DFT results

According to LDA, fluorite ThO2 (+1% biaxial strain in the (001) plane) has a theoretical minimum direct band gap of 4.363 eV. Measurements on unstrained ThO2 (fluorite (cubic), Fm-3m) find a band gap of 5.4 eV (single crystal, spectroscopic ellipsometry).
According to HSE06@PBE, paraelectric NbLiO3 (+1% biaxial strain in the (0001) plane) has a theoretical E_gap of 4.41 eV. Experiment gives unstrained NbLiO3 (R3c) a band gap of 4.09 eV (UV absorption edge).
According to rVV10, CoGeH3 in #63 (at 4 GPa) has a theoretical E_gap of 0.00 eV.
At the r²SCAN+rVV10 level, Ge2VBiS5 in #156 shows a net magnetic moment μ of 0.22 Bohr magnetons per atom.
At the LDA level, Hg2PbP2 (mercury lead phosphide) in #115 shows an E_f of 0.16 eV per atom.
According to PBE+D3(BJ), BiSbSe2I2 in #31 (-2.25% biaxial strain in the (010) plane, other dimensions held) has an average nearest-neighbor distance of 2.868 Å, a shortest Sb–neighbor distance in the first coordination shell of 2.643 Å and a longest Sb–neighbour distance in the first coordination sphere of 2.761 Å.
At the LDA level, h-BN in P63/mmc (+2% biaxial strain in the (0001) plane, other dimensions held) shows a theoretical E_gap of 3.22 eV. In experiments on unstrained BN (hexagonal, P63/mmc), the band gap is 6.0 eV (direct).
According to PBEsol, SrTiO3 (strontium titanium oxide) in #99 (-0.8% biaxial strain in the (001) plane) has a ΔE vs. the undeformed cell of 1.676 meV/atom and a mean in-plane stress σ_∥ (positive = tensile) of -2.819 GPa.